Computed values

[r2SCAN+rVV10] CuNiMnTe3 (P21/m, no. 11): magnetisation = 0.23 T, spin polarisation at Fermi level = 37 %
[r2SCAN meta-GGA] ZrCu2Zn (P63/mmc, no. 194): permittivity at 633 nm (ε1) = 7.6, permittivity at 633 nm (ε2) = 15
[r2SCAN+rVV10 shifted to the HSE06 gap] Rb2ZrCl4F2 (C2/m): refractive index at 589 nm (at 49° from c) = 1.65, refractive index at 589 nm (at 38° from a) = 1.75, refractive index at 589 nm (along b) = 1.76
[r2SCAN meta-GGA] CaYPd4Sn2 (P-6m2, no. 187): colour CIELAB (L*) = 72, colour CIELAB (a*) = 13, colour CIELAB (b*) = 17, colour CIELAB (C*) = 21
[r2SCAN meta-GGA] Au4Al (Cmmm, no. 65): volume = 18 Å³/atom; vs lab value: Au4Al (P213): volume 16.59 Å³/atom (diffraction)
[r2SCAN meta-GGA] BiCu3Se4 (I-42m, no. 121): bulk modulus = 64 GPa
[r2SCAN meta-GGA] Ir2GeAs (Pmc21, no. 26): states at Fermi level with spin-orbit coupling = 0.17 per eV per atom
[r2SCAN meta-GGA] BaCu4P10 (R3m, no. 160): gap slope with pressure = -22.8 meV/GPa, theoretical gap slope with log volume = 1.88 eV, theoretical least direct gap slope with log volume = 1.88 eV, hydrostatic bulk modulus = 82.2 GPa